## Y3CoAl3Si2 in P-62m, +4.5% shear strain between [0001] and [1-100]
DFT-LDA results
average DOS within approximately ±0.2 eV of the Fermi level: 0.293 states/eV per atom

## alpha-Zn$_2$V$_2$O$_7$, at 3 GPa
hybrid DFT (HSE06) results
computed minimum direct band gap: 3.997 eV

## Mo$_2$In$_2$C in P6$_3$/mmc, hexagonal, (0001)-plane biaxial strain: -1%
DFT (r2SCAN) results
lattice strain Δd/d$_0$ of the (0001) planes: 0.591 %

## ordered Zr$_{0.5}$Ti$_{0.5}$O$_2$ in P$\bar{4}$2$_1$m, tetragonal, uniaxial [001] strain of +2%, laterally clamped
hybrid DFT (HSE06) results
computed VBM–CBM gap: 3.84 eV
experiment: unstrained Zr0.5Ti0.5O2 (alloy, Pbcn): band gap = 3.65 eV (diffuse reflectance at room temperature)

## C$_7$H$_5$NS$_5$ in P$\bar{1}$, triclinic, -1.5% uniaxial strain parallel to [100]
HISS results
remark: doubtful
orientationally averaged effective hole mass (harmonic average): 1.647 m₀

## CuAl$_2$S$_3$I in Cm, monoclinic, uniaxial [100] strain of +4.5%, laterally clamped
HSE03 results
computed VBM–CBM gap: 2.43 eV

## CSe$_2$ in P4$_2$/mnm, tetragonal, at 4.5 GPa
HSE06+D3 results
cell volume per atom: 23.0 Å³ per atom

## Rb$_3$KIn$_4$Bi$_4$H$_4$ in R3m, rhombohedral
PET-OMAD-S (machine-learned potential) results
c$_{44}$: 8.53 GPa
Poisson's ratio from the Hill-averaged bulk and shear moduli: 0.273
longitudinal wave velocity of the polycrystalline aggregate: 2.485 km s⁻¹
v$_t$ (polycrystal): 1.388 km s⁻¹
Debye temperature from elastic constants: 146.6 K

## HfNi$_6$Ge$_6$ in P6/mmm, hexagonal, (0001)-plane biaxial strain: +0.75%
r²SCAN+SOC results
average DOS within approximately ±0.4 eV of the Fermi level: 0.548 states/eV per atom
ΔE vs. the undeformed cell: 1.389 meV/atom
mean in-plane stress σ$_∥$ (positive = tensile): 2.210 GPa

## UFe₃B₂ in P6/mmm, +4.5% biaxial strain in the (0001) plane
SCAN+rVV10 results
computed VBM–CBM gap: 0.00 eV

## Rh$_4$Zn$_3$Sb in I4/mmm, tetragonal
DFT (PBEsol) results
ΔH$_f$: -0.46 eV atom⁻¹

## SrPtGe$_2$ in R$\bar{3}$m, rhombohedral
r²SCAN+rVV10 results
cell volume per atom: 21.6 Å³ per atom

## TiPd$_2$Au$_4$ in C2/m, monoclinic
PET-MAD-S 1.6 (machine-learned potential) results
bulk modulus K: 140 GPa

## ordered ZnGa$_{0.5}$In$_{0.5}$ in Pmma, orthorhombic
DFT (PBEsol) results
cell volume per atom: 18.0 Å³ per atom

## CrWB$_4$ in P6/mmm, hexagonal
r²SCAN+SOC results
net spin moment: 0.36 μB/atom

## vacancy-ordered double perovskite Cs$_2$SnI$_6$
optB88-vdW results
cell volume per atom: 45.2 Å³ per atom
experiment: volume = 43.67 Å³/atom (293 K, diffraction)

## La$_6$IrO$_{12}$ in R$\bar{3}$, rhombohedral, (0001)-plane biaxial strain: +1%
SevenNet-l3i5+D3(BJ) (machine-learned potential) results
cell volume per atom: 16.1 Å³ per atom

## MgV$_2$O$_5$ in Cmcm, orthorhombic, -1.2% uniaxial strain parallel to [001]
PBEsol+DMFT results
maximum long-time d-shell magnetic moment in the paramagnetic phase: 1.020 Bohr magnetons
largest instantaneous d-shell moment m$_{inst}$: 1.595 Bohr magnetons

## C$_5$H$_9$NO$_6$S in P$\bar{1}$, triclinic, -1.5% uniaxial strain parallel to [001]
r²SCAN+D3(BJ) results
cell volume per atom: 9.4 Å³ per atom
experiment: unstrained C5H9NO6S (P-1): volume = 10.08 Å³/atom (295 K, diffraction)

## Fe$_2$PtB$_2$ in P4/mbm, tetragonal
DFT (r2SCAN) results
remark: doubtful
ΔH$_f$: -0.15 eV atom⁻¹

## L12 Ni$_3$Sn, (001)-plane biaxial strain: -0.5%
OFR2 results
remark: doubtful: the average over energy may be far from the value at the Fermi level itself, and can even change the other way
average DOS within approximately ±0.2 eV of the Fermi level: 0.679 states/eV per atom

## Sr4In6O12S in I-43m
SevenNet-l3i5 (machine-learned potential) results
bulk modulus K: 55 GPa

## BaIn2O4 in R-3m
r²SCAN+D3(BJ) results
electron effective mass m*: 0.41 m₀

## CsKVF2Br4 in I-4m2
MS2 results
remark: doubtful: it includes the strain energy of another functional's geometry
ΔH$_f$: -1.97 eV atom⁻¹